Calculated properties

ScPd [Pm-3m], In substituting for Pd, 1 in 16 / r²SCAN+SOC / DOS near E_F (about ±0.4 eV): 0.639 states/eV per atom
CsCl-type LaTl [Pm-3m], (110) surface, 11.1 Å film / r²SCAN+SOC / workfunction: 2.93 eV
Au2Al [Cmc21], (010) surface, 8.9 Å film / r2SCAN / average nearest-neighbor distance: 2.581 angstrom / film thickness measured between the outermost atomic centers: 7.202 angstrom / shortest interatomic distance: 2.561 angstrom
(100)-oriented ordered Mg0.4Hg0.2Zn0.4Te surface [No. 44], 4.4 Å thick film / HISS (remark: doubtful: it includes the strain energy of another functional's geometry) / surface energy per unit area: 0.24 J/m^2
InSiS3 [No. 162], 2D form, layer number N = 1 / rev-vdW-DF2 / cleaving energy: 0.28 J/m^2
tantalum diselenide [No. 64], 2D form, 2 ML / HSE06+D3(BJ) / workfunction: 5.59 eV; vs experiment: TaSe2 (P63/mmc): work function = 5.5 eV (film, 4 layers, in-situ ultraviolet photoemission)
ordered Cr6Al0.5Ga0.5Ge [No. 202] / SevenNet-0 (machine-learned potential) / polycrystalline transverse sound velocity: 2.580 km s⁻¹ / elastic-constant Debye temperature T_D: 378.6 K
(110)-oriented Au4Ca5Ge surface [No. 123], 10.0 Å thick film / HSE06 / calculated band-gap energy: 0.00 eV
InKP [No. 12], neutral P-site vacancy (VP), 36 atoms/cell / r2SCAN / average outward relaxation of the first-neighbor shell around the defect: -0.169 angstrom / maximum host-atom displacement Δr_max: 0.207 angstrom
VTiS3 [No. 11] / r2SCAN / DOS near E_F (about ±0.2 eV): 0.541 states/eV per atom
ZnTa3C2 [No. 194] / LDA (VWN) / DOS near E_F (about ±0.4 eV): 0.398 states/eV per atom
europium orthochromite (CrEuO3) / PBEsol (remark: not the ground state) / unit-cell parameter a: 5.384 angstrom / b: 7.586 angstrom / unit-cell edge length c: 5.357 angstrom / mass per unit volume: 7.649 g/cc / average nearest-neighbor distance: 2.020 angstrom / shortest interatomic distance: 1.937 angstrom; vs experiment: a = 5.511, b = 7.629, c = 5.346 Å (295 K, powder XRD, on the paper's own axes), density = 7.604 g/cm³ (perovskite, from unit-cell volume)